Simulation summary

Task: estimate the r²SCAN result for orthorhombic LiNaTeO4 in Pmc2_1, no. 26.
Answer: V/N 11.7 Å^3/atom

Task: estimate the r²SCAN result for zircon-type VHoO4.
Answer: V/N 13.1 Å^3/atom
Experiment gives it a volume of 12.98 Å³/atom (diffraction).

Q: What does r²SCAN give for orthorhombic WCsO2F3 in Ima2, no. 46?
A: The V/N is 18.2 Å^3/atom.

Task: estimate the r2SCAN+rVV10 result for Ti3AuN in Pm-3m.
Answer: V/N 13.8 Å^3/atom